1. tetragonal KAgSe [P4/nmm, No. 129]: GW (G₀W₀@r2SCAN) calculated band gap 1.86 eV
2. orthorhombic Na2LuMoO4(PO4) [Ibca, No. 73], oxygen self-interstitial, at the defect's most favorable μ limit: r2SCAN with HSE06 band edges formation energy with Fermi level at valence band top (charge +2) 0.11 eV, formation energy with Fermi level at valence band top (charge +1) 0.56 eV
3. monoclinic CrTi2F9 [C2, No. 5]: GW (G₀W₀@r2SCAN) calculated band gap 1.66 eV
4. triclinic Ba4TiN4 [P-1, No. 2], oxygen-on-nitrogen substitution, Wyckoff 2i, x = 0.46, y = 0.18, z = 0.13, at equilibrium with the decomposition phases: r2SCAN with HSE06 band edges (remark: further charges may be stable) formation energy with Fermi level at valence band top (charge +1) -0.57 eV
5. tetragonal AuF [I41/amd, No. 141]: DFT (r2SCAN) field gradient Vzz (Au) -9.19 ×10²¹ V/m², field gradient's asymmetry (Au) 0.84, quadrupole coupling size (Au) 122 MHz, highest NQR line (Au) 67.6 MHz
6. NbMnRuSn [F-43m]: r2SCAN + SOC orbital moments (spins along c, Mn) 0.024 μB, orbital moments (spins along c, Ru) 0.009 μB, orbital moments (spins along a, Mn) 0.026 μB
7. orthorhombic Ga4SnO7 [Pmn21, No. 31], neodymium-on-tin substitution, at the defect's most favorable μ limit: r2SCAN with HSE06 band edges (remark: further charges may be stable) formation energy with Fermi level in mid gap 0.63 eV
8. bilayer with phosphorene on top of MgAl2S4: r2SCAN+rVV10 interface dipole 0.119 eV
9. orthorhombic CaPtGe2 [Immm, No. 71], free holes: r2SCAN + SOC (remark: The undoped crystal's own electrons and holes change the coefficient by 10 μV/K or more up to 10²¹ per cm³ at 300 K, up to 10²¹ at 600 K and up to 10²¹ at 900 K, and the second set's often at heavier doping and lower temperature too. Those values, of which some even have their sign reversed, hang on the overlap, and on giving electrons and holes the same relaxation time. HSE06 gives these bands no gap) Seebeck coefficient at 300 K (doping 1e+20 per cm³) -8 μV/K
10. cubic Zr6Pt7Al16 [Fm-3m, No. 225]: DFT (r2SCAN) lowest plasmon 17.53 eV
11. SrMg2CrH8 [P-3m1]: r2SCAN + SOC magnetic anisotropy constant 0.056 MJ/m³, magnetic anisotropy energy 0.043 meV per magnetic atom
12. Zr4FeZn3 [P4/mmm]: r2SCAN + SOC magnetic anisotropy energy 0.11 meV per magnetic atom
13. BaAu2P4 (001) grown on cubic LaAlO3 (110): r2SCAN+rVV10 shortest distance across 2.57 Å
14. SrMg2Au2In [P-3m1]: DFT (r2SCAN) field gradient Vzz (Au) 7.66 ×10²¹ V/m², field gradient's asymmetry (Au) 0.00, quadrupole coupling size (Au) 101 MHz, highest NQR line (Au) 50.7 MHz
15. Sc3Ru2 [P4/mmm]: DFT (r2SCAN) Curie Weiss temperature 305 K
16. CdI2-type TiCl2 [P-3m1, No. 164]: r2SCAN0 formation energy -2.11 eV/atom; vs experimental value: formation enthalpy = -513.8 kJ/mol (298 K)
17. rock salt YSb [Fm-3m, No. 225]: revTPSS volume 29.3 Å³/atom; vs experimental value: volume = 29.28 Å³/atom (diffraction)
18. rhombohedral Li2PaIrO6 [R-3, No. 148]: DFT (r2SCAN) quadrupole coupling size (Ir) 401 MHz, highest NQR line (Ir) 201 MHz
19. CaIrO3-type MgGeO3, lithium-on-magnesium substitution, at the defect's most favorable μ limit: r2SCAN with HSE06 band edges (remark: further charges may be stable) formation energy with Fermi level in mid gap -0.07 eV
20. NiIrCl6 [P-31c]: r2SCAN+U+rVV10 quadrupole coupling size (Ir) 62.0 MHz, highest NQR line (Ir) 31.0 MHz
21. orthorhombic BaMgAuZn2 [Imm2, No. 44]: DFT (r2SCAN) field gradient Vzz (Au) -16.8 ×10²¹ V/m², field gradient's asymmetry (Au) 0.86, quadrupole coupling size (Au) 222 MHz, highest NQR line (Au) 124 MHz
22. orthorhombic C6H3ClN3S2Se2 [P212121, No. 19]: r2SCAN+rVV10 net magnetic moment 0.00 μB/atom
23. Bi3IrO7 [P-1]: DFT (r2SCAN) sizes of spin moments (with spin-orbit coupling, Ir) 0.50 μB
24. hexagonal SrAu2Sn [P63/mmc, No. 194]: DFT (r2SCAN) field gradient Vzz (Au) 13.6 ×10²¹ V/m², field gradient's asymmetry (Au) 0.00